{"compound": "tetragonal Sr2HfZrO6", "space_group": "P4/mcc", "system": "+0.75% biaxial strain in the (001) plane", "method": "GGA-PBE", "lattice parameter a [Å]": 5.843, "c [Å]": 8.341, "crystallographic density Dx [g/cm^3]": 6.310, "mean distance to the closest neighbouring atom [Å]": 2.205, "smallest first-neighbour distance of zirconium [Å]": 2.085, "longest Zr bond length in the first coordination shell [Å]": 2.120}
{"compound": "trigonal W4Se5Te3", "space_group": "P3m1", "system": "-3.6% biaxial strain in the (0001) plane, other dimensions held", "method": "PBE0@PBE", "calculated minimum direct energy gap [eV]": 2.073}
{"compound": "orthorhombic FeNiB2", "space_group": "Imma", "system": "+4.5% biaxial strain in the (001) plane", "method": "GGA-PBEsol", "lattice parameter a [Å]": 3.036, "cell parameter along the b axis [Å]": 3.075, "c [Å]": 14.08, "crystallographic density Dx [g/cm^3]": 6.878, "mean distance to the closest neighbouring atom [Å]": 1.923, "smallest first-neighbour distance of boron [Å]": 1.808}
{"compound": "hexagonal HfRu3AlN3", "space_group": "P-6m2", "method": "PET-OMAD-S (machine-learned potential)", "minimum optical phonon frequency ω_min at the Γ point (imaginary modes negative) [1/cm]": -74.75}
{"compound": "Sn2FeNbO6", "space_group": "P4/mmm", "system": "at 6 GPa", "method": "PET-OMat-S (machine-learned potential)", "cell volume per atom [Å^3/atom]": 12.6}
{"compound": "trigonal W2Mo2S5Se3", "space_group": "P3m1", "method": "GGA-PBEsol", "calculated minimum direct energy gap [eV]": 0.871}
{"compound": "tetragonal Hf2Au", "space_group": "I4/mmm", "system": "+4.5% biaxial strain in the (001) plane, other dimensions held", "method": "revPBE", "remark": "without LO-TO splitting", "top zone-centre optical mode [1/cm]": 145}
{"compound": "tetragonal Zr3Si5C8", "space_group": "P-4", "method": "LDA", "cell volume per atom [Å^3/atom]": 12.1}
{"compound": "CdSn3O4", "system": "free-standing 2D crystal, -2% uniaxial strain in its plane, at right angles to a shortest lattice vector", "method": "LDA", "remark": "doubtful", "ionization energy [eV]": 4.47}
{"compound": "rhombohedral MgZnO2", "space_group": "R-3m", "system": "+3.6% shear strain between [11-20] and [1-100]", "method": "GGA-PBEsol", "electron effective mass [m_0]": 0.26}
{"compound": "InGa3Te4", "space_group": "P3m1", "method": "PBE+D3(BJ)", "remark": "doubtful", "near-Fermi-level density of states (DOS, window half-width ≈ 0.2 eV) [states/eV per atom]": 0.021}
{"compound": "monoclinic In4Ga2PAs5", "space_group": "C2", "system": "+1.5% biaxial strain in the (001) plane, other dimensions held", "method": "GGA-PBEsol", "E(ε) − E(0) [meV/atom]": 4.509, "mean in-plane stress σ∥ (positive = tensile) [GPa]": 1.890}
{"compound": "trigonal Hf2ZrC3", "space_group": "P-3m1", "method": "revPBE", "near-Fermi-level density of states (DOS, window half-width ≈ 0.2 eV) [states/eV per atom]": 0.141}
{"compound": "orthorhombic LiInTe2", "space_group": "Imma", "method": "r²SCAN", "remark": "doubtful", "near-Fermi-level density of states (DOS, window half-width ≈ 0.4 eV) [states/eV per atom]": 0.286}
{"compound": "tetragonal Ni6GeSi", "space_group": "P4/mmm", "system": "+2% biaxial strain in the (001) plane", "method": "GGA-PBEsol", "cell volume per atom [Å^3/atom]": 10.9}
{"compound": "trigonal CoCuSbAs", "space_group": "P3m1", "method": "WC", "near-Fermi-level density of states (DOS, window half-width ≈ 0.2 eV) [states/eV per atom]": 0.662, "average vF [10⁵ m/s]": 4.504}
{"compound": "rhombohedral Co5Mo3", "space_group": "R32", "method": "PET-OMat-S (machine-learned potential)", "minimum optical phonon frequency ω_min at the Γ point (imaginary modes negative) [1/cm]": 98.72}
{"compound": "tetragonal CoPtCu2", "space_group": "P4mm", "method": "MACE-MPA-0 (machine-learned potential)", "C44 [GPa]": 102.9, "Poisson's ratio (Voigt–Reuss–Hill average)": 0.308, "speed of sound (longitudinal, polycrystalline) [km/s]": 4.598, "polycrystalline shear wave velocity [km/s]": 2.422, "Debye temperature (elastic) [K]": 344.3}
{"compound": "cubic CuNi4FeS8", "space_group": "F-43m", "method": "MACE-MPA-0 (machine-learned potential)", "remark": "without LO-TO splitting", "top zone-centre optical mode [1/cm]": 375}
{"compound": "Cd2SSe", "space_group": "P-4m2", "system": "-2.4% biaxial strain in the (001) plane", "method": "GGA-PBE", "(001) out-of-plane strain [%]": 3.274}
{"compound": "monoclinic Hf2ZrS6", "space_group": "C2/m", "system": "+3% biaxial strain in the (001) plane", "method": "LDA", "calculated band gap Eg [eV]": 0.76}
{"compound": "TaNbS2Te2", "space_group": "P-6m2", "system": "+3% biaxial strain in the (0001) plane", "method": "r2SCAN+rVV10", "near-Fermi-level density of states (DOS, window half-width ≈ 0.2 eV) [states/eV per atom]": 0.826}
{"compound": "Ba2TiNbO6", "space_group": "P4/mmm", "method": "GGA-PBEsol", "heat of formation [eV per atom]": -3.11}
{"compound": "tetragonal CoPdPt", "space_group": "I4mm", "method": "LAK", "calculated band gap Eg [eV]": 0.00}
{"compound": "BaMnSb2", "space_group": "I4/mmm", "system": "+0.5% uniaxial strain along [110]", "expt.": "unstrained BaMnSb2 (I4/mmm): a = 4.53, c = 24.34 Å (diffraction)", "method": "GGA-PBEsol", "lattice parameter a [Å]": 4.394, "c [Å]": 24.05, "crystallographic density Dx [g/cm^3]": 6.232, "mean distance to the closest neighbouring atom [Å]": 3.001, "smallest first-neighbour distance of barium [Å]": 3.534, "longest Ba bond length in the first coordination shell [Å]": 3.918}
{"compound": "trigonal MgSnN2", "space_group": "P3m1", "system": "on the lattice of MgGeN2", "method": "r²SCAN", "remark": "without LO-TO splitting", "top zone-centre optical mode [1/cm]": 784}
{"compound": "rhombohedral ZrSi2Nb2N5", "space_group": "R3m", "method": "GGA-PBE", "remark": "doubtful", "near-Fermi-level density of states (DOS, window half-width ≈ 0.2 eV) [states/eV per atom]": 0.353}
{"compound": "ZrS2", "space_group": "Fm-3m", "method": "GFN1-xTB (tight binding)", "total energy with respect to the P42/nmc structure [meV/atom]": 31.02}
{"compound": "rutile VO2", "system": "-1% uniaxial strain along [001]", "method": "GGA-PBEsol", "near-Fermi-level density of states (DOS, window half-width ≈ 0.2 eV) [states/eV per atom]": 0.505, "spin polarisation near the Fermi level [%]": 79.08, "largest atomic spin magnetic moment [μB]": 0.983, "E(ε) − E(0) [meV/atom]": 1.122, "uniaxial stress (+ tensile, − compressive) [GPa]": -3.484}
{"compound": "Li2Cu2SeTe", "space_group": "P4mm", "method": "HSE", "calculated band gap Eg [eV]": 1.77}
{"compound": "cubic Li2InSn", "space_group": "Fm-3m", "system": "at 6 GPa", "method": "PET-OMAD-S (machine-learned potential)", "remark": "without LO-TO splitting", "top zone-centre optical mode [1/cm]": 346}
{"compound": "RbAuC2N2", "space_group": "R-3", "system": "+1.6% biaxial strain in the (0001) plane, other dimensions held", "method": "GGA-PBE", "E(ε) − E(0) [meV/atom]": 0.388, "mean in-plane stress σ∥ (positive = tensile) [GPa]": 0.251}